Simulation summary

According to r2SCAN+rVV10, AgK5P2 (space group P6_3/mmc, #194) has a calculated min. direct gap of 0.91 eV. At the HSE06 hybrid DFT level, CsCl-type RbBr (space group Pm-3m) shows a calculated min. direct gap of 5.57 eV and a calculated Eg^SOC of 5.37 eV. When RbBr (Fm-3m) is measured, the band gap is 7.2 eV. When RbBr (rock salt, Fm-3m) is measured, the band gap is 7.2 eV (mostly low-temperature values). According to HSE06 hybrid DFT, AsOF3 (space group P1) has a calculated min. direct gap of 5.90 eV and a calculated Eg^SOC of 5.90 eV. At the HSE06 hybrid DFT level, AuRbCl2 (space group P6_3/mmc, #194) shows a calculated min. direct gap of 4.99 eV, a calculated Eg^SOC of 4.73 eV and a calculated smallest direct gap including spin–orbit coupling (SOC) of 4.73 eV. At the HSE06 hybrid DFT level, Co6Zn4MgO16 (space group Cm, #8) shows a calculated min. direct gap of 1.55 eV. According to HSE06 hybrid DFT, C18H34MnN4O14 (space group P-1, #2) has a calculated min. direct gap of 3.52 eV. According to HSE06 hybrid DFT, C17H16N2S (space group P-1, #2) has a calculated min. direct gap of 2.16 eV and a calculated Eg^SOC of 2.16 eV. At the GW (G₀W₀@r2SCAN) level, hexagonal GeSb4Te7 (space group P-3m1) shows a calculated min. direct gap of 0.59 eV, a quasiparticle weight at the valence band maximum of 0.76 and a quasiparticle residue at the bottom of the conduction band of 0.76. According to HSE06 hybrid DFT, PdCo2K2O6 (space group C2/m, #12) has a calculated min. direct gap of 3.62 eV and a calculated Eg^SOC of 3.49 eV. At the HSE06 hybrid DFT level, LaAg6F12 (space group R-3) shows a calculated min. direct gap of 0.40 eV. At the HSE06 hybrid DFT level, antiperovskite Sr3SbN shows a calculated min. direct gap of 0.95 eV, a calculated Eg^SOC of 0.86 eV and a calculated smallest direct gap including spin–orbit coupling (SOC) of 0.86 eV. As measured, it has a band gap of 1.15 eV (powder, diffuse reflectance). At the HSE06 hybrid DFT level, AgBiFe2O8 (space group P1, #1) shows a calculated min. direct gap of 0.95 eV and a calculated Eg^SOC of 0.81 eV. According to r2SCAN+U, CaCrO3 (space group C2/c) has a calculated min. direct gap of 0.36 eV. According to HSE06 hybrid DFT, GaCeSe2 (space group P2_1/m, #11) has a calculated min. direct gap of 2.28 eV. At the HSE06 hybrid DFT level, RuPbLi2Cl8 (space group P-1, #2) shows a calculated min. direct gap of 1.56 eV. At the HSE06 hybrid DFT level, HgAgS (space group C2/m, #12) shows a calculated min. direct gap of 1.90 eV, a calculated Eg^SOC of 1.64 eV and a calculated smallest direct gap including spin–orbit coupling (SOC) of 1.89 eV. According to r2SCAN+rVV10, C10H20O2Si (space group P-1) has a calculated min. direct gap of 5.78 eV. At the r2SCAN meta-GGA level, Li2VPN4 (space group I-4) shows a calculated min. direct gap of 2.20 eV. At the HSE06 hybrid DFT level, RuCo3La4O12 (space group P-1, #2) shows a calculated min. direct gap of 1.77 eV. At the r2SCAN meta-GGA level, ThFr2F6 (space group P-62m, #189) shows a calculated min. direct gap of 6.87 eV, a calculated Eg^SOC of 6.65 eV and a calculated smallest direct gap including spin–orbit coupling (SOC) of 6.69 eV. According to HSE06 hybrid DFT, PbDyAgCl6 (space group P-31c) (remark: 4f levels left out) has a calculated min. direct gap of 4.52 eV. At the r2SCAN+rVV10 level, CuCsICl6 (space group P1, #1) shows a calculated min. direct gap of 1.35 eV and a calculated Eg^SOC of 1.11 eV. According to HSE06 hybrid DFT, EuCs2P2O7 (space group C2/c, #15) has a calculated min. direct gap of 2.90 eV. At the HSE06 hybrid DFT level, ZrNa2Ge2O7 (space group P-1, #2) shows a calculated min. direct gap of 5.68 eV and a calculated Eg^SOC of 5.68 eV. At the r2SCAN+rVV10 level, ordered K1.5Na0.5Po (space group Ibam, #72) shows a calculated min. direct gap of 1.78 eV and a calculated Eg^SOC of 1.18 eV. At the GW (G₀W₀@r2SCAN) level, hydroxylborite (Mg3BO6H3) shows a calculated min. direct gap of 7.09 eV, a quasiparticle weight at the valence band maximum of 0.81 and a quasiparticle residue at the bottom of the conduction band of 0.87. According to HSE06 hybrid DFT, PbTlRbF6 (space group P312, #149) has a calculated min. direct gap of 4.67 eV, a calculated Eg^SOC of 4.57 eV and a calculated smallest direct gap including spin–orbit coupling (SOC) of 4.57 eV. At the HSE06 hybrid DFT level, NaSbH2Cl8 (space group C2/m) shows a calculated min. direct gap of 3.42 eV, a calculated Eg^SOC of 3.42 eV and a calculated smallest direct gap including spin–orbit coupling (SOC) of 3.42 eV. According to HSE06 hybrid DFT, GaAgGe2Se6 (space group Cc, #9) has a calculated min. direct gap of 2.19 eV and a calculated Eg^SOC of 2.15 eV. Experiment gives GaAgGe2Se6 (Fdd2) an optical gap of 2.24 eV (single crystal, 200 K). According to HSE06 hybrid DFT, UNa2O2Se2 (space group C2/m, #12) has a calculated min. direct gap of 2.04 eV, a calculated Eg^SOC of 1.61 eV and a calculated smallest direct gap including spin–orbit coupling (SOC) of 1.67 eV. According to HSE06 hybrid DFT, In2Li2GeSe6 (space group Cc, #9) has a calculated min. direct gap of 2.16 eV and a calculated Eg^SOC of 2.11 eV. In the lab, it shows a band gap of 2.3 eV and a band gap of 2.3 eV (powder). At the HSE06 hybrid DFT level, Li2IBr·2H2O (space group Pmm2) shows a calculated min. direct gap of 5.00 eV, a calculated Eg^SOC of 4.79 eV and a calculated smallest direct gap including spin–orbit coupling (SOC) of 4.79 eV.